bcc Th: theory against experiment

### Lattice constant a
| source | value | notes |
|---|---|---|
| DFT-r2SCAN | 4.013 Å | calculated |
| lab | 4.11 Å | β, bcc, above 1360 C |
| lab | 4.12 Å | β (bcc) |

### Density
| source | value | notes |
|---|---|---|
| DFT-r2SCAN | 11.87 g/cm³ | calculated |
| lab | 11.1 g/cm³ | β, bcc, high-temperature phase |

### Volume
| source | value | notes |
|---|---|---|
| DFT-r2SCAN | 32.46 Å³/atom | calculated |
| DFT-PBEsol | 30.61 Å³/atom | calculated |
| DFT (LDA) | 30.11 Å³/atom | calculated |
| SevenNet-l3i5 (machine-learned potential) | 32.29 Å³/atom | calculated |
| lab | 34.71 Å³/atom | diffraction |